Computed values

At the DFT-PBE level, the (11-20) surface of Zn2STe in R3m (8.2 Å film) shows a surface energy of 0.18 J/m2.
Experiment gives Al (Fm-3m) a mean surface energy of 1.12 J/m². According to DFT (LDA), the (110) surface of aluminum (8.5 Å thick film) (remark: doubtful: it includes the strain energy of another functional's geometry) has a surface energy of 1.19 J/m2.
According to DFT-PBEsol, Va_Ge^0 (site 4 of 9) in ordered Ge0.9Sn0.1 in R3m (calculated in a cell of 30 atoms) has a density of states within about 0.4 eV of the Fermi level of 0.238 states/eV per atom.
According to DFT (LDA), Cd2 Hg1 S1 Te2 in Imm2 has a volume of 30.4 Å³/atom.
According to DFT-r2SCAN, N2 W1 Zr1 in P-6 has a density of 10.69 g/cm³, a mean distance to the nearest neighbour of 2.102 Å, a lattice constant a of 5.273 Å, a lattice constant c of 5.863 Å and a mean distance from Zr to its 3 nearest neighbours of 2.195 Å.
According to DFT-PBE, Va_Bi^0 in Al1 Bi1 O6 Sc2 in R3 (calculated in a cell of 40 atoms) has a theoretical widest gap near the Fermi level of 2.726 eV and a theoretical gap between filled and empty levels of 0.177 eV.
According to DFT-PBEsol, the (11-20) surface of ordered LiTa0.5Nb0.5O3 in R-3 (7.7 Å thick film) has an electron affinity of 4.20 eV.
At the DFT-PBEsol level, the (101) surface of cupric oxide in P42/mmc (10.1 Å thick film) shows a surface energy of 0.76 J/m2.
According to DFT-PBE, the (110) surface of ordered Hf0.5Ti0.5GeSi in F222 (4.4 Å thick film) has a surface energy of 1.37 J/m2.
At the MACE-MPA-0 (machine-learned potential) level, the (10-10) surface of zinc oxide (11.4 Å thick film) shows a surface energy of 0.89 J/m2.
According to DFT-PBEsol, the (101) surface of Au1 Zr2 in I4/mmm (15.7 Å thick film) has a density of states within about 0.2 eV of the Fermi level of 0.721 states/eV per atom.
At the DFT-PBEsol level, the (110) surface of chalcopyrite zinc tin phosphide (8.0 Å thick film) shows a surface energy of 0.79 J/m2.
In the lab, Pt (Fm-3m) shows a mean surface energy of 2.28 J/m² (polycrystal). At the MEAM (force field) level, the (110) surface of Pt in Fm-3m (7.0 Å film) shows a surface energy of 2.11 J/m2.
According to DFT-r2SCAN, Br3 F1 Na4 in Pm-3m has a formation energy of -2.03 eV/atom.
According to DFT-PBEsol, Ni1 Pd1 Si2 in Pmm2 has a transverse speed of sound in a polycrystal of 2.472 km/s and an elastic Debye temperature of 356.4 K.
At the DFT-PBE level, Pd1 Pt1 Si2 in Pmn21 shows a density of states within about 0.4 eV of the Fermi level of 0.252 states/eV per atom.
At the DFT-PBEsol level, Ag1 Al1 in R-3m shows a volume of 16.2 Å³/atom.
At the PBEsol+D3(BJ) level, Br1 Cl2 P3 Zn6 in P31m shows a volume of 21.6 Å³/atom.
In the lab, ZnSe (F-43m) shows a band gap of 2.6 eV (300 K). At the rSCAN level, zinc selenide shows a theoretical band gap of 1.88 eV.
In the lab, Ta2O5 (phase not stated) shows a formation enthalpy of -2091.6 kJ/mol (298 K). According to DFT (LDA), Ta2O5 in C2/m has a formation energy of -3.17 eV/atom.
At the DFT-PBEsol level, SnPbGeSiO8 in P2 shows an energy of mixing from SnGe2SiO8 and SnPb2SiO8 in the P2 structure of 51.93 meV/atom.
According to DFT (LDA), defect chalcopyrite cadmium gallium selenide in I-4 has a formation energy of -0.58 eV/atom.
According to DFT-PBE, the (110) surface of Co2 Mn1 Pd1 in P4mm (3.9 Å thick film) has a surface energy of 1.89 J/m2.
In experiments on PtS2 (1T layered, P-3m1), the band gap is 1.03 eV (few layers, film, 3.8 nm, 77 K, STS). According to DFT-HSE06, a sheet of PtS2 in P-3m1 (1 layer) has a theoretical band gap of 2.75 eV.
At the DFT (LDA) level, Cu2 Pt1 in P-3m1 shows a density of states within about 0.2 eV of the Fermi level of 0.374 states/eV per atom and a mean Fermi velocity of 8.006 10⁵ m/s.
According to DFT-PBEsol, Va_N^0 in gallium nitride (36-atom supercell, Ga-rich conditions) has a formation energy of 2.74 eV.
At the rev-vdW-DF2 level, Al1 In3 N1 Sb3 in R3m shows a volume of 28.5 Å³/atom.
At the DFT-r2SCAN level, Mn_Zn in ordered Cd0.5Zn0.5O in Cm (doped with 25% manganese, biaxially strained by +3% in the ordered crystal's own (10-10) plane) shows a net spin moment of the cell of 4.978 μB and a largest spin moment on one atom of 3.926 μB.
According to DFT-PBEsol, ordered Sn0.75Ge0.25O2 in Immm has a lattice constant a of 6.258 Å, a lattice constant b of 6.618 Å and a lattice constant c of 6.639 Å.
At the DFT-r2SCAN level, Bi_Si (next to 3 Co and 6 Ti) in Co1 Si1 Ti1 in P31m (1/9 substitution) shows a density of states within about 0.4 eV of the Fermi level of 0.667 states/eV per atom.
According to PET-OMat-S (machine-learned potential), Co3 Ni2 Pt3 in R3m has a formation energy of 0.02 eV/atom.
According to PBE+D3(BJ), HfSn3S8 in C2/m has a formation energy of -0.81 eV/atom.